Computed values

perovskite KZnF3 (space group Pm-3m) | DFT (r2SCAN) | volume per atom: 13.3 Å3/atom [experiment: volume 13.29 Å³/atom (diffraction)]
TiRhCuGa (space group F-43m) | DFT-PBEsol | volume per atom: 13.6 Å3/atom
AuIn3As2Te2 (space group P-4m2) | PET-OMat-S (machine-learned potential) | volume per atom: 32.0 Å3/atom
BaCo2GeP (space group I4mm) | r2SCAN+rVV10 | volume per atom: 18.3 Å3/atom
Ga2AlP2As (space group P-3m1), at 6 GPa | optPBE-vdW | volume per atom: 16.9 Å3/atom
Ga3AlPAs3 (space group Pmm2), under biaxial strain of -1.5% in the (001) plane | GFN1-xTB (tight binding) | volume per atom: 22.7 Å3/atom
2H-tungsten diselenide (space group P63/mmc) | r2SCAN+D3(BJ) | volume per atom: 20.5 Å3/atom [experiment: volume 20.26 Å³/atom (diffraction)]
InAl2N3 (space group P3m1), uniaxial strain ∥ [0001]: -1.5% | MACE-MPA-0 (machine-learned potential) | volume per atom: 12.1 Å3/atom
Sn5Si3 (space group Cm) | r2SCAN+rVV10 | volume per atom: 28.8 Å3/atom
rock-salt TaC (space group Fm-3m) | DFT-PBEsol | volume per atom: 10.9 Å3/atom [experiment: volume 11.04 Å³/atom (diffraction)]
L12 TiNi3 (space group Pm-3m) | DFT (r2SCAN) | volume per atom: 11.4 Å3/atom [experiment: TiNi3 (P63/mmc): volume 11.67 Å³/atom (diffraction)]
B3NP2 (space group Imm2), uniaxial strain ∥ [010]: -3% | PET-MAD-S 1.6 (machine-learned potential) | volume per atom: 9.4 Å3/atom
SnSiGe5C (space group Pm) | hybrid DFT (HSE06) | volume per atom: 20.6 Å3/atom
Cs2POF5 (space group I4mm) | DFT (LDA) | volume per atom: 18.0 Å3/atom
HfPdAgSn (space group F-43m) | hybrid DFT (HSE06) | volume per atom: 18.4 Å3/atom
Hf2Mo (space group C2/m) | PET-OMat-S (machine-learned potential) | volume per atom: 20.0 Å3/atom